- SnSi4Se2S4 (I-4m2): r²SCAN volume per atom 29 Å^3/atom
- monoclinic lithium technetium iodide Li₂TcI₆ (C2/m, No. 12): r²SCAN+rVV10 volume per atom 33 Å^3/atom
- tetragonal lithium nickel oxide LiNiO₂ (I4₁/amd, No. 141): r²SCAN+U volume per atom 8 Å^3/atom
- o'-P2O5 (Pnma): r²SCAN+rVV10 volume per atom 11 Å^3/atom [observed: volume = 11.50 Å³/atom (233 K, diffraction)]